Simulation summary

[AM05] ZnCdO₂ [P3m1], P = 10 GPa (remark: without LO-TO splitting): maximum zone-center phonon frequency (no LO-TO splitting) = 608 cm⁻¹
[PBE] CoRu₂Mo [P4/mmm], in the unit cell of NbRu₂Co: polycrystalline transverse sound velocity = 3.634 km s⁻¹, Debye temperature (elastic) = 500.3 K
[PET-OMat-S (machine-learned potential)] Ni₄HfCaSi₄ [C2/m]: ΔH_f = -0.7 eV atom⁻¹
[r2SCAN] TiZrHf₂Si₄ [Pm], +1.6% (010) biaxial strain: maximum first-shell bond length around silicon = 2.958 Å, lattice strain perpendicular to the (010) planes = -1.193 %
[PBE] SnSiO₄ [P2₁], +1% (001) biaxial strain (remark: doubtful): directionally averaged hole effective mass (harmonic mean) = 4.322 m_0
[PET-OMat-S (machine-learned potential)] Sn₃Ti₅ [P6₃/mcm], -2.4% (0001) biaxial strain: volume per atom = 19 A^3/atom [lab value: unstrained Sn3Ti5 (P63/mcm): volume = 19.13 Å³/atom (diffraction)]
[PBEsol] Au, P = 8 GPa: volume per atom = 16 A^3/atom [lab value: Au (Fm-3m) at ambient pressure: volume = 16.88 Å³/atom (293 K, diffraction)]
[PBEsol] Ba6AgIn [P-6m2]: mass density = 5.335 g/cm³, mean distance to the closest neighbouring atom = 3.641 Å, unit-cell edge length a = 7.991 Å, unit cell dimension c = 5.890 Å, average Ba-site bond length (12 nearest neighbors) = 3.887 Å
[PBE0@PBE] pyrochlore In₂Ge₂O₇, +2% (001) biaxial strain: calculated bandgap energy = 3.4 eV [lab value: unstrained In2Ge2O7 (C2/m): band gap = 4.43 eV]
[PET-OMAD-S+D3(BJ) (machine-learned potential)] Ga7P4As2Sb [R3m], +1.5% uniaxial strain along [0001], other dimensions held: E(ε) − E(0) = 2.188 meV per atom, axial stress under uniaxial loading (tensile positive) = 2.155 GPa
[PBE] MnCuO₂ [P4/mmm]: volume per atom = 11 A^3/atom [lab value: MnCuO2 (C2/m): volume = 11.38 Å³/atom (diffraction)]
[HSE06] Sr3HfMn2O9 [P4mm], -2.25% biaxial strain in the (001) plane, other dimensions held: net spin moment = 0.0 μ_B/atom
[optB88-vdW] Fe7Ru [P-6m2], at 4 GPa (remark: doubtful): volume per atom = 11 A^3/atom
[PET-OMAD-S (machine-learned potential)] Pt, -1% (001) biaxial strain: E(ε) − E(0) = 1.296 meV per atom, mean biaxial stress (tension positive) = -1.522 GPa
[PBEsol] V₂ScN₂Br [P-6m2], +4.5% strain along [1-100], no Poisson relaxation: mean distance to the closest neighbouring atom = 2.098 Å, minimum first-shell distance around V = 1.981 Å, maximum first-shell bond length around vanadium = 2.024 Å
[PBE] Sn₃VS₄Se₄ [P-3m1]: density of states within about 0.4 eV of the Fermi energy = 0.251 states/eV per atom, spin polarization near E_F = 67.75 %, largest single-site spin moment (m_max) = 1.702 μB